Relaxed structures from a DFT study of interstitial Cl in BN (F-43m)

They can include metastable forms, forms that only their symmetry keeps from distorting, and reference structures, such as a clean host or a free molecule. Many lattices were held, and may come from another functional.

A supercell with the defect (32 B, 1 Cl and 32 N atoms, charge +1), relaxed in r2SCAN:
65
Lattice="0 7.2267 0 -7.2267 0 0 0 0 7.2267" pbc="T T T"
B -1.778 1.824 0.009
B -3.596 3.642 0.009
B -0.017 3.586 0.009
B -1.834 5.403 0.009
B -3.493 0.052 0.078
B -5.368 1.927 0.078
B -5.471 5.301 0.078
B -0.119 7.176 0.078
N -0.899 2.706 0.913
N -2.713 4.521 0.913
N -6.338 0.919 0.963
N -2.647 0.925 0.952
N -4.495 2.773 0.952
N -6.343 4.455 0.952
N -4.501 6.309 0.963
N -0.965 6.303 0.952
B -5.419 0.001 1.816
B -1.806 0.001 1.833
B -3.581 1.839 1.816
B -0.005 1.813 1.826
B -5.419 3.614 1.833
B -1.806 3.614 1.815
B -3.607 5.415 1.826
B -0.031 5.389 1.816
N -4.491 0.929 2.681
N -0.925 0.904 2.703
N -6.323 2.733 2.703
N -2.698 2.722 2.725
N -4.516 4.495 2.703
N -0.914 4.506 2.725
N -6.348 6.299 2.681
N -2.687 6.324 2.703
B -3.55 0.021 3.533
B -5.399 1.87 3.533
B -5.44 5.358 3.533
B -0.062 7.207 3.533
B -1.799 1.812 3.617
B -3.608 3.621 3.617
B -0.004 3.607 3.617
B -1.813 5.416 3.617
N -6.372 0.953 4.317
N -4.467 6.275 4.317
N -2.701 0.909 4.51
N -4.511 2.719 4.51
N -0.895 2.702 4.524
N -6.328 4.509 4.51
N -2.718 4.525 4.524
N -0.911 6.319 4.51
B -5.419 0.001 4.716
B -1.806 0.001 5.413
B -7.216 1.797 5.419
B -3.534 1.886 5.414
B -5.419 3.614 5.413
B -1.806 3.614 5.427
B -0.078 5.342 5.414
B -3.622 5.43 5.419
Cl -5.419 0.001 6.305
N -0.891 0.884 6.324
N -6.303 2.699 6.324
N -2.664 2.756 6.324
N -4.536 4.529 6.324
N -0.948 4.472 6.324
N -2.721 6.344 6.324
N -4.244 1.176 6.49
N -6.595 6.051 6.49

A supercell with the defect (108 B, 1 Cl and 108 N atoms, charge +1), relaxed in r2SCAN:
217
Lattice="0 10.84 0 -10.84 0 0 0 0 10.84" pbc="T T T"
B -3.613 0 0.003
B -5.38 1.836 0.013
B -1.805 1.806 0.006
B -3.602 3.622 0.003
B 0.001 3.611 0.006
B -7.197 3.654 0.013
B -9.033 5.42 0.003
B -5.412 5.432 0.003
B -1.815 5.408 0.003
B -7.227 7.229 0.006
B -3.625 7.219 0.003
B -0.03 7.186 0.013
B -5.422 9.034 0.006
B -1.847 9.004 0.013
B -7.1 0.056 0.091
B -8.977 1.933 0.091
B -9.089 8.907 0.091
B -0.126 10.784 0.091
N -2.711 0.903 0.908
N -4.497 2.725 0.912
N -0.9 2.706 0.907
N -9.936 4.518 0.908
N -6.308 4.537 0.912
N -2.708 4.515 0.907
N -8.131 6.322 0.908
N -4.519 6.325 0.907
N -0.919 6.303 0.912
N -6.327 8.134 0.907
N -2.73 8.115 0.912
N -4.516 9.937 0.908
N -9.949 0.916 0.974
N -6.252 0.929 0.97
N -8.104 2.781 0.97
N -9.963 8.059 0.97
N -8.118 9.924 0.974
N -0.975 9.911 0.97
B -5.385 0.007 1.842
B -7.201 1.833 1.847
B -3.603 1.814 1.814
B -0.007 1.813 1.839
B -9.027 3.649 1.842
B -5.406 3.628 1.814
B -1.806 3.613 1.81
B -7.22 5.431 1.814
B -3.613 5.42 1.811
B -0.007 5.41 1.814
B -9.04 7.191 1.842
B -5.421 7.227 1.81
B -1.821 7.213 1.814
B -7.22 9.027 1.839
B -3.624 9.026 1.814
B -0.026 9.007 1.847
B -1.842 10.833 1.842
B -9.033 0 1.851
N -8.118 0.915 2.727
N -4.496 0.909 2.726
N -0.918 0.903 2.726
N -9.936 2.725 2.726
N -6.305 2.729 2.726
N -2.706 2.713 2.713
N -8.124 4.538 2.726
N -4.511 4.522 2.715
N -0.907 4.513 2.713
N -9.943 6.302 2.726
N -6.32 6.327 2.713
N -2.716 6.317 2.715
N -8.13 8.115 2.726
N -4.521 8.127 2.713
N -0.922 8.111 2.726
N -9.949 9.925 2.727
N -6.308 9.937 2.726
N -2.731 9.931 2.726
B -7.212 0.005 3.614
B -3.613 0 3.622
B -9.028 1.821 3.614
B -5.401 1.818 3.618
B -1.813 1.809 3.618
B -7.215 3.632 3.618
B -3.608 3.618 3.617
B -0.002 3.62 3.618
B -9.033 5.42 3.622
B -5.415 5.425 3.617
B -1.811 5.415 3.617
B -7.224 7.22 3.618
B -3.619 7.222 3.617
B -0.011 7.208 3.618
B -9.038 9.019 3.614
B -5.414 9.031 3.618
B -1.826 9.022 3.618
B -0.014 10.835 3.614
N -9.94 0.907 4.507
N -6.306 0.913 4.508
N -2.718 0.904 4.514
N -8.121 2.728 4.508
N -4.507 2.718 4.521
N -0.908 2.714 4.514
N -9.938 4.524 4.514
N -6.316 4.526 4.521
N -2.71 4.516 4.52
N -8.129 6.316 4.514
N -4.517 6.324 4.52
N -0.911 6.314 4.521
N -9.946 8.112 4.508
N -6.319 8.126 4.514
N -2.72 8.122 4.521
N -8.127 9.933 4.507
N -4.509 9.935 4.514
N -0.921 9.927 4.508
B -9.033 0 5.378
B -5.394 0.005 5.398
B -7.203 1.83 5.388
B -3.608 1.812 5.419
B -0.008 1.815 5.395
B -9.029 3.639 5.398
B -5.409 3.625 5.419
B -1.807 3.614 5.421
B -7.221 5.425 5.419
B -3.613 5.42 5.422
B -0.005 5.415 5.419
B -9.038 7.201 5.398
B -5.419 7.226 5.421
B -1.818 7.216 5.419
B -7.218 9.025 5.395
B -3.619 9.028 5.419
B -0.023 9.01 5.388
B -1.832 10.835 5.398
N -8.109 0.925 6.267
N -4.507 0.909 6.318
N -0.937 0.9 6.282
N -9.934 2.743 6.282
N -6.312 2.722 6.315
N -2.706 2.712 6.324
N -8.125 4.526 6.318
N -4.512 4.521 6.325
N -0.905 4.513 6.324
N -9.942 6.314 6.318
N -6.321 6.327 6.324
N -2.715 6.319 6.325
N -8.133 8.096 6.282
N -4.521 8.128 6.324
N -0.915 8.118 6.315
N -9.958 9.915 6.267
N -6.29 9.94 6.282
N -2.72 9.931 6.318
B -7.157 0.023 7.12
B -9.011 1.876 7.12
B -9.056 8.964 7.12
B -0.07 10.817 7.12
B -3.613 0 7.223
B -5.401 1.821 7.213
B -1.813 1.805 7.22
B -10.838 3.62 7.22
B -7.212 3.632 7.213
B -3.607 3.617 7.225
B -9.033 5.42 7.223
B -5.416 5.427 7.225
B -1.811 5.413 7.225
B -7.229 7.22 7.22
B -3.62 7.223 7.225
B -0.014 7.208 7.213
B -5.413 9.036 7.22
B -1.826 9.019 7.213
N -9.987 0.954 7.912
N -8.08 9.886 7.912
N -6.31 0.914 8.11
N -2.708 0.9 8.129
N -8.119 2.723 8.11
N -4.504 2.718 8.127
N -0.893 2.699 8.13
N -9.934 4.514 8.129
N -6.315 4.529 8.127
N -2.707 4.513 8.13
N -8.133 6.326 8.129
N -4.52 6.327 8.13
N -0.912 6.311 8.127
N -9.947 8.117 8.11
N -6.334 8.141 8.13
N -2.723 8.121 8.127
N -4.519 9.94 8.129
N -0.916 9.926 8.11
B -9.033 0 8.316
B -5.413 0.012 9.027
B -10.83 1.797 9.031
B -3.606 1.811 9.032
B -7.136 1.898 9.022
B -9.022 3.621 9.027
B -5.385 3.648 9.034
B -1.803 3.61 9.034
B -7.223 5.427 9.032
B -3.613 5.42 9.035
B -0.004 5.413 9.032
B -9.045 7.219 9.027
B -5.423 7.23 9.034
B -1.841 7.192 9.034
B -0.091 8.943 9.022
B -7.236 9.043 9.031
B -3.62 9.029 9.032
B -1.814 10.828 9.027
Cl -9.033 0 9.912
N -4.511 0.911 9.937
N -0.893 0.875 9.938
N -9.909 2.7 9.938
N -2.702 2.707 9.938
N -6.257 2.777 9.937
N -8.122 4.522 9.937
N -4.5 4.533 9.938
N -0.901 4.508 9.938
N -9.944 6.318 9.937
N -6.326 6.332 9.938
N -2.727 6.307 9.938
N -8.158 8.14 9.938
N -4.525 8.133 9.938
N -0.97 8.063 9.937
N -2.715 9.929 9.937
N -6.333 9.965 9.938
N -7.85 1.183 10.107
N -10.217 9.657 10.107

A supercell with the defect (32 B, 1 Cl and 32 N atoms, charge +1), relaxed in HSE06 with r2SCAN's correction to the forces for the k-mesh:
65
Lattice="0 7.1949 0 -7.1949 0 0 0 0 7.1949" pbc="T T T"
B -1.771 1.816 0.005
B -3.58 3.625 0.005
B -0.015 3.572 0.005
B -1.824 5.381 0.005
B -3.481 0.05 0.076
B -5.346 1.915 0.076
B -5.444 5.281 0.076
B -0.115 7.147 0.076
N -2.637 0.919 0.947
N -0.896 2.693 0.908
N -4.477 2.759 0.947
N -6.317 4.434 0.947
N -2.703 4.5 0.908
N -0.962 6.274 0.947
N -6.311 0.913 0.956
N -4.483 6.28 0.956
B -5.395 0.001 1.806
B -1.798 0.001 1.821
B -3.566 1.831 1.804
B -0.006 1.807 1.816
B -5.395 3.598 1.821
B -1.798 3.598 1.803
B -3.589 5.39 1.816
B -0.03 5.366 1.804
N -4.474 0.923 2.67
N -0.923 0.899 2.69
N -6.297 2.72 2.69
N -2.688 2.709 2.712
N -4.497 4.473 2.69
N -0.912 4.484 2.712
N -6.321 6.27 2.67
N -2.676 6.294 2.69
B -3.534 0.021 3.515
B -5.375 1.863 3.515
B -5.416 5.334 3.515
B -0.062 7.175 3.515
B -1.791 1.805 3.598
B -3.591 3.606 3.598
B -0.004 3.591 3.598
B -1.805 5.392 3.598
N -6.349 0.951 4.299
N -4.445 6.242 4.299
N -2.691 0.903 4.49
N -4.493 2.706 4.49
N -0.893 2.689 4.504
N -6.301 4.487 4.49
N -2.707 4.504 4.504
N -0.909 6.29 4.49
B -5.395 0.001 4.69
B -1.798 0.001 5.387
B -7.183 1.789 5.393
B -3.518 1.878 5.385
B -5.395 3.598 5.387
B -1.798 3.598 5.398
B -0.078 5.319 5.385
B -3.607 5.408 5.393
Cl -5.396 0 6.278
N -0.889 0.879 6.295
N -6.277 2.686 6.295
N -2.655 2.742 6.296
N -4.517 4.507 6.295
N -0.945 4.451 6.296
N -2.71 6.314 6.295
N -4.23 1.166 6.459
N -6.564 6.027 6.459

A supercell with the defect (32 B, 1 Cl and 32 N atoms, charge +1), relaxed in PBEsol with r2SCAN's correction to the forces for the k-mesh:
65
Lattice="0 7.2134 0 -7.2134 0 0 0 0 7.2134" pbc="T T T"
B -1.773 1.821 0.005
B -3.588 3.636 0.005
B -0.015 3.582 0.003
B -1.827 5.395 0.003
B -3.482 0.048 0.084
B -5.361 1.927 0.084
B -5.457 5.303 0.065
B -0.106 7.166 0.065
N -0.897 2.701 0.91
N -6.333 4.449 0.946
N -2.709 4.512 0.91
N -0.96 6.289 0.946
N -6.325 0.915 0.958
N -2.639 0.923 0.955
N -4.487 2.77 0.955
N -4.494 6.297 0.958
B -5.409 0 1.811
B -1.8 0 1.826
B -3.574 1.835 1.812
B -0.007 1.811 1.821
B -5.409 3.609 1.826
B -1.802 3.607 1.807
B -3.598 5.402 1.821
B -0.029 5.38 1.806
N -4.486 0.923 2.679
N -0.927 0.901 2.696
N -6.314 2.724 2.697
N -2.694 2.715 2.72
N -4.508 4.482 2.696
N -0.914 4.495 2.717
N -6.337 6.285 2.675
N -2.685 6.308 2.697
B -3.548 0.02 3.528
B -5.389 1.861 3.528
B -5.43 5.342 3.523
B -0.067 7.192 3.523
B -1.796 1.808 3.607
B -3.601 3.613 3.607
B -0.005 3.598 3.606
B -1.811 5.404 3.606
N -6.377 0.948 4.311
N -4.461 6.246 4.311
N -2.701 0.903 4.503
N -4.506 2.708 4.503
N -0.896 2.695 4.515
N -6.319 4.494 4.499
N -2.714 4.513 4.515
N -0.915 6.303 4.499
B -5.44 7.182 4.7
B -1.803 0 5.401
B -7.202 1.791 5.406
B -3.524 1.885 5.397
B -5.409 3.606 5.401
B -1.801 3.608 5.41
B -0.078 5.331 5.393
B -3.618 5.421 5.406
Cl -5.378 0.031 6.293
N -0.891 0.882 6.31
N -6.292 2.692 6.312
N -2.659 2.75 6.312
N -4.528 4.518 6.31
N -0.947 4.462 6.311
N -2.717 6.331 6.312
N -4.223 1.186 6.495
N -6.581 6.042 6.462
